First-principles data

| Formula | Symmetry | System | measured | Functional | Result |
|---|---|---|---|---|---|
| HfMg2SiO6 | R3 | at the lattice parameters of Mg2TiSiO6 | - | DFT (PBE) | mean distance to the nearest neighbour 1.867 Å; mean distance from the Hf site to its 6 nearest neighbours 2.080 Å |
| Al2CuIr | P4/mmm | -1% equibiaxial strain in (100) | - | DFT (PBE) | lattice constant c 5.971 Å; density 9.579 g/cm³; mean distance to the nearest neighbour 2.587 Å; shortest distance from Ir to its first shell of neighbours 2.607 Å; longest distance from Ir to its first shell of neighbours 2.607 Å; strain normal to the (100) plane 1.144 % |
| PbGeC2 | P-4m2 | -1% uniaxial strain along [110] | - | DFT (r2SCAN) | energy relative to the unstrained cell 0.835 meV/atom; uniaxial stress, positive in tension -1.700 GPa |
| rock-salt ZrC | Fm-3m | - | volume 12.98 Å³/atom (298 K, diffraction) | DFT (PBE) | volume 13.0 Å³/atom |
| NiPdMnFe | Pmmm | at the lattice parameters of FePtPdNi | - | PW91 | calculated band gap 0.00 eV |
| VInAg2O5 | P4mm | - | - | DFT (r2SCAN) | volume 13.3 Å³/atom |
| PdCo2 | P-3m1 | -2% equibiaxial strain in (0001) | - | LDA (VWN) | density of states within about 0.2 eV of the Fermi level 0.822 states/eV per atom; mean Fermi velocity 3.974 10⁵ m/s; spin polarisation near the Fermi level -53.98 %; largest spin moment on one atom 1.735 μB |
| CoCr2MoB3 | Cmcm | - | - | DFT (PBE) | calculated gap between filled and empty bands at the mesh's k-points, which can be wider than the band gap (0 if under 0.1 eV) 0.00 eV |
| PtZrPb3S7 | I4mm | - | - | DFT (PBEsol) | lattice constant a 4.680 Å; lattice constant c 25.58 Å; density 6.712 g/cm³; mean distance to the nearest neighbour 2.495 Å |
| MoWS4 | P-6m2 | +2% biaxial (0001) strain at constant perpendicular cell length | unstrained MoWS4 (alloy, P63/mmc): band gap 1.4 eV (photoluminescence at ambient conditions) | rev-vdW-DF2 | calculated band gap 0.63 eV |
| ZnHgSSe | P3m1 | +0.8% equibiaxial strain in (0001) | - | PET-MAD-S 1.6 (machine-learned potential) | lowest optical phonon at the zone centre (negative if imaginary) 18.93 cm⁻¹ |
| Cu4PdNiSn2 | Pmm2 | -2% biaxial strain in the (001) plane | - | DFT (PBE) | density of states within about 0.2 eV of the Fermi level 0.379 states/eV per atom |
| Ga3PAs2 | Pmn21 | - | - | WC | volume 22.2 Å³/atom |
| TiTa2Si6 | C222 | uniaxial strain ∥ [010]: -3%, transverse dimensions constant | - | DFT (PBEsol) | mean distance to the nearest neighbour 2.543 Å; shortest distance from Ta to its first shell of neighbours 2.586 Å; longest distance from Ta to its first shell of neighbours 2.744 Å |
| TaHf2Se6 | P-3m1 | under +2.25% shear between [11-20] and [1-100] | - | rev-vdW-DF2 | mean distance to the nearest neighbour 2.643 Å; shortest distance from Ta to its first shell of neighbours 2.631 Å; longest distance from Ta to its first shell of neighbours 2.645 Å |
| Pb2FeSe2Te | P3m1 | - | - | DFT (PBEsol) | net magnetic moment 0.63 μB/atom |
| CoCuSn8 | C222 | - | - | SevenNet-l3i5 (machine-learned potential) | lowest optical phonon at the zone centre (negative if imaginary) 35.30 cm⁻¹ |
| BeMgS4 | P21/c | - | - | DFT (PBE) | volume 16.6 Å³/atom |
| HfZrN2 | P-6m2 | - | - | PET-OMat-S (machine-learned potential) | elastic constant C44 114.1 GPa; Poisson's ratio (Hill average) 0.252; longitudinal speed of sound in a polycrystal 6.408 km/s; transverse speed of sound in a polycrystal 3.689 km/s; elastic Debye temperature 533.6 K |
| Fe3LaSi2 | P6/mmm | +2.4% biaxial (0001) strain at constant perpendicular cell length | - | rSCAN | net magnetic moment 0.00 μB/atom |
| MgHgS2 | P-4m2 | - | - | PET-OMat-S (machine-learned potential) | bulk modulus 52 GPa |
| silica | P6222 | -1.2% equibiaxial strain in (10-10) | unstrained SiO2 (phase not stated): band gap 8.8 eV | DFT (PBE) | calculated band gap 5.56 eV |
| InScN2 | R-3m | - | - | optB88-vdW | volume 12.2 Å³/atom |
| NbBiPb2O6 | P4/mmm | - | - | WC | formation energy -1.58 eV/atom |
| TaZrSiGe | Pm | - | - | DFT (PBEsol) | formation energy -0.60 eV/atom |
| Cu2SSe | P-6m2 | under an applied pressure of 3 GPa | - | DFT (PBE) | density of states within about 0.4 eV of the Fermi level 0.339 states/eV per atom |
| wurtzite gallium antimonide | - | uniaxial strain ∥ [0001]: -1.5%, transverse dimensions constant | - | DFT (PBE) | lowest optical phonon at the zone centre (negative if imaginary) 32.91 cm⁻¹ |
| HfNbCN | P2/m | - | - | DFT (PBEsol) | volume 11.3 Å³/atom |
| RuCoB2 | I-4m2 | on the lattice of FeCoB2 | - | DFT (r2SCAN) | calculated band gap 0.00 eV |
| Ti3Se4Te2 | P-3m1 | at the lattice parameters of Ti3S4Te2 | - | PBE+D3(BJ) | calculated band gap 0.00 eV |
| Zn2NiLi | Fm-3m | - | - | PW91 | formation energy -0.26 eV/atom |
| GaAl3As4 | P-43m | +1.5% equibiaxial strain in (111) | - | DFT (r2SCAN) | mean electron effective mass 0.15 m_e |